Computed values

| Formula | Space group | Case | Method | Remark | Atomic volume [Å^3/atom] | experiment |
|---|---|---|---|---|---|---|
| ordered Mg<sub>0.5</sub>Zn<sub>0.5</sub>O | #8 | - | MACE-MPA-0 (machine-learned potential) | - | 12 | - |
| FeIrNi | Imm2 | - | MACE-MPA-0 (machine-learned potential) | not the ground state | 13 | - |
| PbMoO<sub>3</sub> | #221 | at 20 GPa | SCAN | - | 12 | - |
| InGaP2 | Cm | -1% biaxial strain in the (001) plane | DFT-PBEsol | - | 22 | - |
| RuCoPdSi<sub>6</sub> | #156 | - | DFT-PBEsol | - | 14 | - |
| BaCd2Sb2 | P-3m1 | - | DFT-PBEsol | - | 31 | - |
| Fe<sub>2</sub>PtNi | #47 | -0.8% biaxial strain in the (010) plane | DFT-PBEsol | - | 12 | - |
| willemite-II silicon nitride | - | -2% uniaxial strain along [111] | PET-OMAD-S (machine-learned potential) | - | 9 | unstrained Si3N4 (P63/m): volume 10.39 Å³/atom (150 K, diffraction) |
| AsTe | #225 | +0.5% biaxial strain in the (001) plane | DFT-PBEsol | - | 25 | - |
| beta-tin Ge | I41/amd | - | PET-OMat-S (machine-learned potential) | - | 19 | Ge (Fd-3m): volume 22.63 Å³/atom (diffraction) |
| ordered Hf<sub>0.75</sub>Zr<sub>0.25</sub>N | #221 | - | DFT-PBEsol | - | 12 | - |
| Ba<sub>3</sub>Zr<sub>2</sub>TiO<sub>9</sub> | #123 | -0.5% uniaxial strain along [110] | MACE-MPA-0 (machine-learned potential) | - | 15 | - |
| 3R-MoSSe | R3m | -3% biaxial strain in the (0001) plane | optB88-vdW | - | 19 | - |
| HfTiPtSe<sub>6</sub> | #156 | +1.5% biaxial strain in the (0001) plane | PBE+D3(BJ) | - | 22 | - |
| Pb2NbSnO6 | I4/m | - | MACE-MPA-0 (machine-learned potential) | - | 14 | - |
| NiAs-type manganese antimonide | #194 | - | PET-OMat-S (machine-learned potential) | - | 20 | volume 21.26 Å³/atom (diffraction) |